Experimentally, MnC2N2S2 (C2/m) has an ordered moment of 4.02 μB (for Mn, at 1.5 K, by neutron diffraction, on a powder). Within LDA, MnC2N2S2 (C2/m) (spins parallel) is found to have a maximum site-projected spin moment of 4.186 Bohr magnetons.
Within SOGGA11, tetragonal CsAu₂P (I4₁/amd) is found to have a m_e* of 0.47 m_0.
monoclinic B₂SbAs (Cm) (ε = +3% along [100], all other strain components zero) was studied in HSE06, where its average nearest-neighbor distance equals 2.134 angstrom, its smallest first-neighbour distance of arsenic equals 2.043 angstrom and its largest As–ligand distance in the first coordination shell equals 2.219 angstrom.
Within BEEF-vdW, trigonal Sn₃S₃Se₂Te (P3m1) (+1.6% biaxial (0001) strain at constant perpendicular cell length) (remark: doubtful: the average over energy may be far from the value at the Fermi level itself, and can even change the other way) is found to have a N(E) within ~0.2 eV of E_F of 0.148 states/eV per atom.